PBEsol run on rhombohedral ZrTi2Nb2N5 [R3m] finished: atomic volume = 10.3 Å3/atom
PBEsol run on rhombohedral ScNbC2 [R-3m] finished: atomic volume = 11.5 Å3/atom
PET-OMat-S (machine-learned potential) run on orthorhombic TiWO5 [Amm2], -1.5% biaxial strain parallel to (100) finished: atomic volume = 13.1 Å3/atom
MACE-MPA-0 (machine-learned potential) run on orthorhombic TaNbN2 [Amm2], uniaxial [100] strain of -1% finished: atomic volume = 10.8 Å3/atom
PBEsol run on Mg2HgSeTe2 [P3m1] (remark: doubtful) finished: atomic volume = 31.4 Å3/atom
PBE run on rhombohedral CuGe3SSe3 [R3m] finished: atomic volume = 20.5 Å3/atom
PBE+U run on hexagonal Ag2NiMn3O8 [P6_3mc] finished: atomic volume = 11.6 Å3/atom
PBE run on lonsdaleite Si, -0.5% biaxial strain parallel to (10-10) finished: atomic volume = 20.3 Å3/atom [experiment: unstrained Si (Fd-3m): volume = 20.02 Å³/atom (diffraction)]
PBEsol run on monoclinic MgHgW2O8 [P2] finished: atomic volume = 12.0 Å3/atom
SevenNet-0 (machine-learned potential) run on monoclinic Sc5AlIn2N8 [P2], -0.75% biaxial strain parallel to (001) finished: atomic volume = 11.3 Å3/atom
PBE run on tetragonal Ba2CuO2Te [P4/mmm], uniaxial [001] strain of +1% finished: atomic volume = 23.1 Å3/atom
PBE run on CsRbPtCl6 [F-43m], at 4 GPa finished: atomic volume = 25.3 Å3/atom
PBE run on B2 CsAu, at p = 6 GPa finished: atomic volume = 31.6 Å3/atom [experiment: CsAu (Pm-3m) at ambient pressure: volume = 38.71 Å³/atom (diffraction)]
PET-OMAD-S (machine-learned potential) run on HfSiO4 [Cmmm] finished: atomic volume = 10.1 Å3/atom [experiment: HfSiO4 (I41/amd): volume = 10.73 Å³/atom (diffraction)]
PBE+D3(BJ) run on trigonal TaMoSSe3 [P3m1], +2% biaxial strain parallel to (0001) finished: atomic volume = 20.5 Å3/atom
PBEsol run on cubic Eu2PtAu [Fm-3m] finished: atomic volume = 22.8 Å3/atom